First-principles data

| Crystal | Space group | System | Theory | Result | lab value |
|---|---|---|---|---|---|
| tetragonal BaBrCu2P | I4mm | (001)-plane biaxial strain: +3% | PET-OMAD-S (machine-learned potential) | cell volume per atom 23 A^3/atom | - |
| monoclinic GaO8Sc2SiY | Cm | - | PBE0 | computed electronic band gap 5.8 eV | - |
| trigonal C4Si3Ta | P3m1 | - | DFT (r2SCAN) | DOS near E_F (about ±0.2 eV) 0.293 states/eV per atom | - |
| tetragonal CaSm | P4/mmm | - | DFT-PBEsol | cell volume per atom 38 A^3/atom | - |
| In2GaAlN4 | Pm | +3% biaxial strain in the (010) plane | WC | computed lowest direct bandgap 0.395 eV | - |
| rhombohedral manganese sulfide (MnS) | R-3m | - | WC | net spin moment 0.0 μB per atom | - |
| trigonal GaP2Sb | P3m1 | - | DFT-PBEsol | cell volume per atom 25 A^3/atom | - |
| 2H-SiC | P63mc | +1.5% biaxial strain in the (10-10) plane | PBEsol+D3(BJ) | cell volume per atom 10 A^3/atom | unstrained SiC (P63mc): volume = 10.34 Å³/atom (diffraction) |